DFT results

- cesium strontium iodide (CsSrI3) (Pm-3m, No. 221): PBE (remark: without LO-TO splitting) top optical phonon 130 cm-1
- NbBiBa2O6 (P4/mmm, No. 123): LDA density of states within about 0.2 eV of the Fermi level 0.124 states/eV per atom
- Cd2CaP2 (P-3m1, No. 164), uniaxial strain ∥ [11-20]: +1.6%: PBEsol energy relative to the unstrained cell 1.665 meV/atom, uniaxial stress, positive in tension 1.670 GPa
- Ta4WVC6 (P3m1), -3.6% biaxial strain in the (0001) plane: PBE volume 10.3 Å³/atom
- InCu2ScO4 (P-3m1, No. 164): SevenNet-l3i5 (machine-learned potential) volume 13.6 Å³/atom
- tellurium (Te) (Pm-3m, No. 221), +1% biaxial strain parallel to (001): LDA volume 31.4 Å³/atom; vs experiment: unstrained Te (P3221): volume = 33.77 Å³/atom (diffraction)
- GeSi5 (Cmc21, No. 36): PBE mean electron mass 0.25 m_e
- In3Pt2Mg (R3m, No. 160): PBEsol (remark: doubtful: it includes the strain energy of another functional's geometry) energy of formation -0.52 eV/atom
- body-centered cubic niobium, -1% biaxial strain parallel to (001): PBE volume 18.0 Å³/atom; vs experiment: unstrained Nb (Im-3m): volume = 18.07 Å³/atom (diffraction)
- Sn3Zn2HgP6 (P-4m2, No. 115): LAK (remark: doubtful: it includes the strain energy of another functional's geometry) energy of formation -0.16 eV/atom
- In4PN3 (P-43m, No. 215): PET-MAD-S 1.6 (machine-learned potential) energy of formation -0.06 eV/atom
- yttrium niobate (YNbO4) (P2/c, No. 13), +2% biaxial strain parallel to (010): PBEsol lowest optical phonon at the zone centre (negative if imaginary) 137.1 cm⁻¹, mean electronic relative permittivity 4.984, long-wavelength refractive index (mean over directions) 2.232
- bismuth antimonide (BiSb) (R3m, No. 160): PBEsol lattice constant a 4.434 Å, lattice constant c 11.36 Å, density 8.520 g/cm³, mean distance to the nearest neighbour 3.008 Å; vs experiment: BiSb (R-3m): density = 8.392 g/cm³ (284.15 K, specific gravity of Bi-Sb alloy)
- scandium oxide (Sc2O3) (C2/m, No. 12): rev-vdW-DF2 (remark: doubtful) mean electron mass 2.55 m_e
- Ru2SrBaO6 (Imm2, No. 44), (001) in-plane biaxial strain of +1%, no out-of-plane cell relaxation: PBE density of states within about 0.2 eV of the Fermi level 0.379 states/eV per atom, spin polarisation near the Fermi level -46.66 %, largest spin moment on one atom 1.349 μB, energy relative to the unstrained cell 2.556 meV/atom, mean in-plane stress, positive in tension 3.510 GPa
- regular Heusler GaCoFe2: PW91 net moment 1.59 μB/atom; vs experiment: saturation moment per atom = 1.27 μB (L2_1)